First-principles data

Compound	Space group	Case	Functional	Volume [Å³ per atom]	lab value
SrCaPt$_2$Ga	Imm2, No. 44	-	r2SCAN+SOC	22.4	-
TaTiCN	R3m	-	HSE06	10.3	-
Na2HfTeO6	R-3	-	HSE06	11.9	-
SnSi$_3$	P$\bar{6}$m2, No. 187	uniaxial [0001] strain of +1%	PBEsol	23.4	-
InGa5N4As2	P1	-	HSE06	15.2	-
CuAlSnTe4	I-4	-	r²SCAN	31.7	-
YB6	Pm-3m	-	HSE06	9.7	-
IrRhSn$_4$	P4/mmm, No. 123	-	PBEsol	21.2	-
Li$_3$SbS$_4$	P$\bar{4}$3m, No. 215	+0.5% (001) biaxial strain	SCAN+rVV10	21.3	-
WCuAl4	I4/mmm	-	WC	17.7	-
AuAg<sub>3</sub>Te<sub>2</sub>	R32, rhombohedral	-	HSE06	25.7	AuAg3Te2 (I4132): volume = 23.30 Å³/atom (diffraction)
Ru$_5$Pt$_3$	Amm2, No. 38	-	HSE06	13.9	-